Simulation summary

crystal, space group, case, functional, remark, result, lab value
InB3P2As2, Amm2, "neutral P_As, 72 atoms per supercell", HSE06, -, DOS near E_F (about ±0.4 eV) 0.010 states/eV per atom, -
half-Heusler TiNiSb, -, "(110)-oriented surface, slab thickness = 10.4 Å", HSE06, -, DOS near E_F (about ±0.2 eV) 0.378 states/eV per atom, -
Be2Nd2SiO7, P-42_1m, -, GGA-PBEsol, -, magnetization M 0.50 Bohr magnetons per atom, "saturation moment per atom = 0.2033 μB (2 K, field-saturated magnetisation at 12 T)"
AgInBi, F-43m, "neutral Va_Bi, 24-atom supercell, elemental reference states", r²SCAN, -, E_f 0.46 eV, -
AuAsS4, P-1, "Ge substituting for As, 16.7% Ge", LDA, doubtful, net spin magnetization integrated over the cell 0.204 Bohr magnetons; highest spin magnetic moment among all atomic sites 0.032 Bohr magnetons, -
Fe3RhCo2, P4/mmm, "neutral Fe_Co, 24 atoms per supercell", GGA-PBEsol, -, DOS near E_F (about ±0.4 eV) 0.873 states/eV per atom; spin polarization around the Fermi energy -50.68 %; net spin magnetization integrated over the cell 52.56 Bohr magnetons; highest spin magnetic moment among all atomic sites 2.938 Bohr magnetons, -
Fe2Si, P-62m, "(10-10) surface, 5.6 Å film", GGA-PBEsol, -, magnetization M 1.37 Bohr magnetons per atom, -
Ca3Au4Zn2In2, P-3m1, "neutral Au interstitial, 33-atom cell, from the pure elements", N12, doubtful: it includes the strain energy of another functional's geometry, E_f -0.63 eV, -
Ni8N, Fm-3m, "(111) surface, 4.1 Å film", optPBE-vdW, doubtful, spin polarization around the Fermi energy -48.20 %; highest spin magnetic moment among all atomic sites 0.637 Bohr magnetons, -
RuFeIrSi, F-43m, "(110)-oriented surface, slab thickness = 8.3 Å", r2SCAN+rVV10, -, workfunction 4.99 eV, -
Ca2RhIn3, R-3m, "neutral In_Rh, 24 atoms per supercell", GGA-PBEsol, -, DOS near E_F (about ±0.4 eV) 0.492 states/eV per atom, -
BaAgSi, P6_3/mmc, "(11-20)-oriented surface, slab thickness = 10.9 Å", MS0, -, workfunction 3.00 eV, -
Mg6PtAg2, P-3m1, "(10-11)-oriented surface, slab thickness = 3.7 Å", r²SCAN, doubtful, workfunction 3.26 eV, -
L10 AuCu, P4/mmm, "Li substituting for Cu, 1 in 16", HSE06, -, DOS near E_F (about ±0.4 eV) 0.238 states/eV per atom, -
CaLa2CrO6, R-3, -, r²SCAN, -, unit-cell parameter a 5.799 angstrom; c-axis lattice parameter 13.52 angstrom, -
HfTiPt2Se8, C2, -, rVV10, doubtful: it relaxed to a cell whose proportions differ from the given one's by over 8%, computed largest energy gap near the Fermi level 0.247 eV; computed E_LUMO − E_HOMO 0.247 eV, -